At the r²SCANh level, tetragonal SnTiSr2O6 (space group I4/m) (-0.8% uniaxial strain along [100]) shows a calculated band gap E_g of 4.46 eV.

At the PBE level, RbLiBa2Cl6 (space group P4/mmm) (at 3 GPa) shows a calculated band gap E_g of 3.83 eV.

According to HSE06@PBE, tetragonal ordered In0.25Ga0.25Al0.5N (space group I-4) (at 7.5 GPa) has a calculated band gap E_g of 3.56 eV.

According to HSE06@PBE, Ga2AlSb3 (space group P63mc) has a calculated band gap E_g of 0.88 eV.

According to HSE06@PBE, tetragonal Al2GaN3 (space group I-4m2) has a calculated band gap E_g of 4.53 eV. As measured, Al2GaN3 (alloy, P63mc) has a band gap of 4.87 eV (film, optical transmittance and reflectance).

At the r²SCAN level, FeHI (space group P63/mmc) (remark: not the ground state) shows a calculated band gap E_g of 0.00 eV.

According to GW (G₀W₀@PBE), monoclinic PtSnS4 (space group C2/m) (-1.5% biaxial strain in the (001) plane) has a calculated band gap E_g of 1.36 eV.

According to HSEsol, monoclinic ordered Cd0.5Zn0.5O (space group Cm) (at 12 GPa) has a calculated band gap E_g of 1.53 eV.

According to HSE06@PBE, tetragonal ordered BTa0.5Nb0.5O4 (space group I-4m2) (+2% uniaxial strain along [110]) has a calculated band gap E_g of 5.12 eV.

At the HSE06@PBE level, a freestanding sheet of ordered PbS0.5Se0.5 shows a calculated band gap E_g of 1.70 eV.

At the BLYP level, orthorhombic NiCoB (space group Ima2) shows a calculated band gap E_g of 0.00 eV.

According to SCAN, VW2Ge3Si3 (space group Cm) (-1.5% biaxial strain in the (001) plane) has a calculated band gap E_g of 0.00 eV.

According to HSE06@PBE, trigonal ordered AlSe0.25S0.75 (space group P3m1) has a calculated band gap E_g of 2.05 eV.

At the PBE+D3(BJ) level, monoclinic ordered NbWS3.5Se0.5 (space group Pm) (-3.6% uniaxial strain along [100], other dimensions held) shows a calculated band gap E_g of 0.00 eV.

According to PBE+D3(BJ), monoclinic ordered Sn0.75Ge0.25S2 (space group P2/m) (on the lattice of Sn3GeSe8) has a calculated band gap E_g of 0.69 eV.

At the PBE+D3(BJ) level, ZnSn3O4 (space group P4mm) (at 1.5 GPa) shows a calculated band gap E_g of 0.16 eV.

According to HSE06@PBE, rhombohedral ZrAl2SrO6 (space group R32) (at 12 GPa) has a calculated band gap E_g of 5.63 eV.

According to LDA, rhombohedral PdFe3Li3O8 (space group R-3m) (-1.6% biaxial strain in the (0001) plane) has a calculated band gap E_g of 0.00 eV.

At the PBEsol level, vacancy-ordered double perovskite rubidium hexaiodopalladate (+3% uniaxial strain along [111], other dimensions held) shows a calculated band gap E_g of 0.00 eV.

At the PW91 level, monoclinic ordered Si0.5Ge0.2Sn0.3 (space group Cm) (+3% biaxial strain in the (001) plane) shows a calculated band gap E_g of 0.00 eV.

According to PBEsol+SOC, BaSrF4 (space group P4/mmm) (+2% biaxial strain in the (100) plane) has a calculated band gap E_g of 6.21 eV.

At the LDA level, bismuthinite (bismuth(III) sulfide) (on the lattice of Bi2Se3) shows a calculated band gap E_g of 1.20 eV. In experiments on unstrained Bi2S3 (orthorhombic, Pnma), the band gap is 1.3 eV.

According to HSE06, orthorhombic MnMgSeTe (space group Pmm2) (remark: not the ground state) has a calculated band gap E_g of 2.04 eV.

At the r²SCAN level, hexagonal LuSe (lutetium monoselenide) (space group P63mc) shows a calculated band gap E_g of 0.00 eV.